First-principles data

r2SCAN run on CsMg₃ZnPAs₂ (space group Pmm2) finished: atomic volume = 25 Å³ per atom
r2SCAN+SOC run on NbPt3 (space group Pm-3m), +1% biaxial strain in the (001) plane finished: density of states within about 0.2 eV of the Fermi energy = 1.297 states/eV per atom, average band velocity magnitude at EF = 2.267 10⁵ m/s, energy difference ΔE with respect to the unstrained lattice = 2.843 meV per atom, ⟨σ∥⟩ (tension positive) = 2.856 GPa
r2SCAN run on ZrCr2 (space group Fd-3m), on the lattice of NbCr2 finished: total magnetic moment per atom = 0.0 Bohr magnetons per atom
PET-OMat-S (machine-learned potential) run on KCoO2 (space group P4/nmm) (remark: not the ground state) finished: atomic volume = 15 Å³ per atom [expt.: volume = 14.36 Å³/atom (diffraction)]
HSE06 run on Hf₄Nb₄InSn (space group Cmmm) finished: theoretical bandgap energy = 0.0 eV
LDA run on CoPt₈ (space group I4/mmm) finished: density of states within about 0.2 eV of the Fermi energy = 1.463 states/eV per atom, spin polarisation of the electronic states near the Fermi level = -33.64 %, maximum site-projected spin moment = 1.968 μ_B
PBEsol run on In4NAs2Bi (space group P3m1) finished: lowest Γ-point phonon frequency excluding acoustic modes (imaginary reported as negative) = 17.99 cm-1
GFN1-xTB (tight binding) run on wurtzite InN (space group P63mc), +1.5% shear strain between [1-100] and [0001] (remark: without LO-TO splitting) finished: top zone-centre optical mode = 432 cm-1 [expt.: InN (F-43m): highest zone-centre phonon = 457 cm⁻¹ (film, Raman scattering)]